crystal & space group & experiment & theory & remark & Debye sound velocity [km/s] & maximum speed of sound in any direction [km/s] & min. single-crystal sound speed (all directions) [km/s] & acoustic impedance Z (polycrystal) [MRayl] & κ_min (Cahill, 300 K) [W/m·K] \\
\hline
indium selenide (In4Se3) & Pnnm, orthorhombic & mean speed of sound = 2.01 km/s (ultrasonic pulse-echo) & DFT-r2SCAN & - & 1.85 & 3.35 & 1.24 & 16.9 & 0.37 \\
CdGeO3 & C2/c, monoclinic & - & DFT-r2SCAN & - & 2.90 & 6.18 & 2.13 & 31.0 & 0.93 \\
Be2Ge2As3P & C2, monoclinic & - & DFT-r2SCAN & - & 4.04 & 6.29 & 3.15 & 27.1 & 0.91 \\
palladium vanadium oxide (PdV2O6) & P-1, triclinic & - & r²SCAN+U & - & 3.17 & 7.31 & 1.80 & 25.9 & 1.09 \\
AgMoO2(AsO4) & P212121 & - & DFT-r2SCAN & - & 2.25 & 6.20 & 1.40 & 19.0 & 0.75 \\
ruthenium iridium telluride (RuIr2Te6) & C2/m, monoclinic & - & DFT-r2SCAN & metallic, and in good metals electrons carry most of the heat & 2.72 & 5.04 & 2.12 & 40.9 & 0.58 \\
InSbO4 & P21/c, monoclinic & - & DFT-r2SCAN & - & 3.97 & 7.74 & 2.35 & 46.0 & 1.21 \\
antifluorite Mg2Si & - & mean speed of sound = 5.35 km/s (resonant ultrasound) & DFT-r2SCAN & - & 5.56 & 8.00 & 5.01 & 15.9 & 1.07 \\
Zr3GeO8 & P-43m & - & DFT-r2SCAN & - & 4.53 & 8.10 & 3.80 & 47.3 & 1.38 \\
calcium aluminum arsenide (Ca3AlAs3) & Pnma, orthorhombic & - & DFT-r2SCAN & - & 3.35 & 5.64 & 2.73 & 18.4 & 0.68 \\
ordered Mg0.75Zn0.25O & Pm-3m, cubic & - & DFT-r2SCAN & - & 5.69 & 8.97 & 4.57 & 38.4 & 1.63 \\
copper mercury aluminum telluride (CuHg2AlTe4) & Pmn21, orthorhombic & - & DFT-r2SCAN & - & 1.86 & 3.68 & 1.53 & 21.8 & 0.36 \\
ScP5O14 & Pnma, orthorhombic & - & DFT-r2SCAN & - & 3.65 & 7.72 & 2.64 & 17.9 & 1.16 \\
Ag2CdGeTe2S2 & C2 & - & DFT-r2SCAN & - & 1.83 & 3.74 & 1.27 & 19.3 & 0.40 \\
Sm2MnTiO6 & P21/c & - & r²SCAN+U & - & 3.75 & 6.65 & 2.94 & 43.4 & 1.15 \\
scandium indium oxide (ScInO3) & P63cm, hexagonal & - & DFT-r2SCAN & - & 3.52 & 7.45 & 2.56 & 36.6 & 1.11 \\
Mg3NiO4 & Pm-3m & - & r²SCAN+U & - & 5.98 & 9.06 & 5.13 & 39.0 & 1.67 \\
copper cobalt oxide (Cu2CoO4) & Fd-3m, cubic & - & r²SCAN+U & - & 3.71 & 7.10 & 2.74 & 40.0 & 1.29 \\
CuMg2GaSe4 & I-42m & - & DFT-r2SCAN & - & 2.52 & 4.79 & 1.72 & 19.4 & 0.57 \\
β-LiGaO2 & - & - & DFT-r2SCAN & - & 3.85 & 6.56 & 3.24 & 26.1 & 1.25 \\
aluminum titanium oxide (Al4TiO8) & C2/m, monoclinic & - & DFT-r2SCAN & - & 5.94 & 11.06 & 4.59 & 34.0 & 1.60 \\
PKU-5 (Al4B6O15) & - & - & DFT-r2SCAN & - & 5.77 & 12.02 & 4.34 & 24.8 & 1.63 \\
Sr2ZnSi2O7 & P-421m & - & DFT-r2SCAN & - & 3.78 & 6.60 & 3.23 & 25.7 & 1.07 \\
Zn2GeSiN4 & Pmn21, orthorhombic & - & DFT-r2SCAN & - & 4.96 & 8.77 & 4.07 & 44.0 & 1.44 \\
magnesium gallium chromium sulfide (Mg2GaCr3S8) & R-3m, rhombohedral & - & DFT-r2SCAN & - & 3.66 & 6.88 & 2.58 & 21.1 & 0.89 \\
copper tantalum oxide (CuTaO3) & C2/m, monoclinic & - & r²SCAN+U & - & 2.16 & 6.45 & 1.42 & 27.1 & 0.73 \\
CaHgO2 & R-3m & - & DFT-r2SCAN & - & 1.50 & 6.35 & 0.63 & 25.6 & 0.56 \\
Y2O2(O2) & C2/m, monoclinic & - & DFT-r2SCAN & - & 3.40 & 7.56 & 1.47 & 33.3 & 1.07 \\
scandium chromium oxide (Sc3CrO6) & R-3, rhombohedral & - & DFT-r2SCAN & - & 5.10 & 9.00 & 4.13 & 35.7 & 1.43 \\
CoSb3 & Im-3 & mean speed of sound = 2.93 km/s (pulse echo) & r²SCAN+rVV10 & - & 3.26 & 5.20 & 2.75 & 37.8 & 0.69 \\
zinc indium tin phosphide (ZnIn2SnP4) & I-4, tetragonal & - & r²SCAN+rVV10 & - & 3.15 & 5.50 & 2.30 & 24.1 & 0.67 \\
Li2ZnGeO4 & Pc, monoclinic & - & DFT-r2SCAN & - & 3.68 & 6.34 & 3.08 & 25.1 & 1.21 \\